Simulation summary

Formula & Symmetry & Case & Theory & Remark & Result & measured \\
\hline
CrNbN$_{2}$ & Cm, monoclinic & - & HSE & - & net magnetic moment μ 0.00 μB/atom & - \\
PbBiAsSe5 & P-1 & - & GGA-PBEsol & - & VRH shear modulus G 14.36 GPa; VRH-averaged elastic modulus E 36.90 GPa; Poisson's ratio (Hill) 0.285; longitudinal acoustic velocity (polycrystalline average) 2.633 km/s; polycrystalline transverse sound velocity 1.445 km/s & - \\
Li$_{3}$UO$_{4}$ & P2/c, monoclinic & - & r²SCAN & - & maximum atom-resolved spin moment 1.100 μ_B & - \\
MnFeCo$_{3}$Ni$_{3}$ & P4mm, tetragonal & (001) plane strained biaxially by +3.6% & WC & - & average DOS within approximately ±0.2 eV of the Fermi level 1.164 states/eV per atom; DOS spin polarization near E$_{F}$ -1.74 %; maximum atom-resolved spin moment 2.643 μ_B & - \\
Hf$_{4}$SnS$_{6}$Se$_{4}$ & P3m1, trigonal & under 0.5 GPa pressure & r²SCAN+D3(BJ) & - & m$_{h}$* (harmonic average over directions) 0.348 m_0 & - \\
Pd6Mg2B & Fm-3m & - & SCAN & doubtful: it includes the strain energy of another functional's geometry & ΔH$_{f}$ -0.65 eV atom⁻¹ & - \\
Al2PbZrO6 & R3 & R3 order with 54% unlike pairs & r²SCAN & - & energy relative to the R3 ordering with 100% unlike pairs 18.08 meV atom⁻¹ & - \\
C & I4/mmm, tetragonal & - & rev-vdW-DF2 & - & mean atomic volume 7.1 Å³ per atom & C (Fd-3m): volume 5.67 Å³/atom (diffraction) \\
Hf$_{2}$Si$_{2}$CGe$_{3}$ & Cmm2, orthorhombic & - & GGA-PBEsol & - & average DOS within approximately ±0.2 eV of the Fermi level 0.388 states/eV per atom & - \\
N-Nb$_{2}$O$_{5}$ & - & (100) plane strained biaxially by +1.5% & r²SCAN+rVV10 & - & m$_{e}$* 0.67 m_0 & unstrained Nb2O5 (phase not stated): electron mass 3 m_e (density-of-states) \\
ordered Ga$_{0.5}$Al$_{0.5}$Sb & R3m, rhombohedral & - & r²SCAN & - & mean atomic volume 29.2 Å³ per atom & - \\
Ba$_{2}$ZnAsBi & P2$_{1}$/m, monoclinic & (010) plane strained biaxially by -1% & r²SCAN & - & mean atomic volume 35.8 Å³ per atom & - \\
Ba$_{2}$Si$_{3}$O$_{8}$ & P2$_{1}$, monoclinic & - & GGA-PBEsol & without LO-TO splitting & maximum zone-center phonon frequency (no LO-TO splitting) 1132 1/cm & - \\
NbS$_{2}$ & P6$_{3}$/mmc, hexagonal & - & r²SCAN+rVV10 & doubtful: it includes the strain energy of another functional's geometry & ΔH$_{f}$ -1.27 eV atom⁻¹ & NbS2 (phase not stated): formation enthalpy -356 kJ/mol, or -1.23 eV/atom (298.15 K) \\
CeNi$_{2}$P$_{2}$ & I4/mmm, tetragonal & - & LAK & doubtful: the average over energy may be far from the value at the Fermi level itself, and can even change the other way & average DOS within approximately ±0.2 eV of the Fermi level 0.875 states/eV per atom & - \\
C10H20MgO12 & P-1 & at 1.5 GPa & optB88-vdW & - & m$_{e}$* 1.99 m_0 & - \\